DFT results

When ordered GaSe$_{0.5}$S$_{0.5}$ (space group R3m, No. 160) is calculated with DD-RSH-CAM, the theoretical energy gap is 2.24 eV.
When In$_2$Al$_3$N$_3$P$_2$ (space group R3m, No. 160) (lattice parameters set to Ga$_2$Al$_3$N$_3$P$_2$ values) is calculated with optPBE-vdW, the theoretical energy gap is 0.00 eV.
When ordered Mn$_2$FeGe$_{0.5}$Si$_{0.5}$ (space group P-4m2, No. 115) is calculated with GGA-PBEsol (remark: doubtful), the theoretical energy gap is 0.00 eV.
When hexagonal MnCoGe (space group P63/mmc) is calculated with HSE, the theoretical energy gap is 0.00 eV.
When HfPt$_2$Se$_6$ (space group R-3, No. 148) is calculated with rVV10, the theoretical energy gap is 0.48 eV.
We ran HSE on Pb$_4$CGe$_3$ (space group P-4m2, No. 115) and found that its theoretical energy gap is 0.00 eV.
We ran r2SCAN+D3(BJ) on Cu$_2$SnBr$_6$ (space group R-3, No. 148) (external pressure of 4 GPa) and found that its theoretical energy gap is 0.66 eV.
When Cd$_3$STe$_2$ (space group Cmc2$_1$, No. 36) is calculated with HISS, the theoretical energy gap is 2.07 eV.
We ran HSE on CuCd2GaTe4 (space group I-42m) and found that its theoretical energy gap is 1.28 eV.
We ran GGA-PBEsol on YZrSn$_2$ (space group Pm, No. 6) and found that its theoretical energy gap is 0.00 eV.
We ran r²SCAN on SrHgC$_2$O$_6$ (space group R-3, No. 148) and found that its theoretical energy gap is 2.49 eV.
We ran HSE on Pb$_3$CdTe$_4$ (space group C2/m, No. 12) and found that its theoretical energy gap is 0.76 eV.
We ran HSE on CsBe$_4$P$_3$ (space group P4/mmm, No. 123) (external pressure of 8 GPa) and found that its theoretical energy gap is 1.17 eV.
We ran mBEEF on ScCdAu4 (space group F-43m) and found that its theoretical energy gap is 0.00 eV.
When Zr$_2$SnSe$_3$Te$_3$ (space group P3m1, No. 156) is calculated with r2SCAN+SOC, the theoretical energy gap is 0.00 eV.
We ran HISS on InGa$_2$Al$_3$As$_4$Sb$_2$ (space group Cm, No. 8) (uniaxial strain ∥ [100]: -3%) and found that its theoretical energy gap is 1.12 eV.
When SrCaAgAs (space group F-43m) is calculated with GW (G₀W₀@r2SCAN), the theoretical energy gap is 0.29 eV.
We ran DD-RSH-CAM on α-aluminum arsenate (+1.5% isotropic strain within the (0001) plane) and found that its theoretical energy gap is 9.42 eV.
When Rb2TeO3 (space group P321) (-0.75% biaxial strain in the (0001) plane) is calculated with r2SCAN-L, the theoretical energy gap is 3.55 eV.
We ran MS1 on ordered NiAl$_{1.5}$In$_{0.5}$ (space group Pn-3m, No. 224) and found that its theoretical energy gap is 0.00 eV.
Measurements on ZrS2 (P-3m1) find a band gap of 1.68 eV (1T). We ran HSE06+D3(BJ) on 1T-zirconium disulfide and found that its theoretical energy gap is 1.66 eV.
We ran HSEsol on W2SiP (space group P4mm) and found that its theoretical energy gap is 0.00 eV.
When Mg3MoP4 (space group Pmn21) (+0.5% uniaxial strain along [100]) is calculated with B1WC, the theoretical energy gap is 1.42 eV.
In experiments on unstrained CuCNS (P63mc), the band gap is 3.6 eV. When CuCNS (space group P63mc) (+1% biaxial strain in the (10-10) plane, other dimensions held) is calculated with GGA-PBEsol, the theoretical energy gap is 1.90 eV.
We ran GGA-PBEsol on AgIn$_3$As$_2$Se$_2$ (space group P-4m2, No. 115) and found that its theoretical energy gap is 0.00 eV.
We ran r2SCAN+SOC on ordered ZrCuAgIn$_{0.5}$Al$_{0.5}$ (space group P-4m2, No. 115) and found that its theoretical energy gap is 0.00 eV.
We ran N12 on Sc₂HgSe₂Te₂ (space group C2) ((001)-plane biaxial strain: +3%) and found that its theoretical energy gap is 1.03 eV.
We ran HSE on InAl$_2$P$_3$ (space group I-4m2, No. 119) and found that its theoretical energy gap is 2.26 eV.
Measurements on unstrained Sr2CuO3 (single-chain cuprate, Immm) find a band gap of 1.5 eV. We ran HISS on distrontium cuprate (space group Immm, No. 71) (uniaxial strain ∥ [001]: +2%) and found that its theoretical energy gap is 0.00 eV.
When La$_2$Co$_5$PtAl$_4$ (space group Cmmm, No. 65) is calculated with GGA-PBEsol, the theoretical energy gap is 0.00 eV.
When Pb$_2$CdSnSe$_4$ (space group R-3m, No. 166) is calculated with BEEF-vdW, the theoretical energy gap is 0.45 eV.
In the lab, Mg0.5Zn0.5O (alloy) shows a band gap of 4.5 eV (film). We ran HSEsol on ordered Mg$_{0.5}$Zn$_{0.5}$O (space group C2/m, No. 12) (uniaxial strain ∥ [010]: -2%) and found that its theoretical energy gap is 3.93 eV.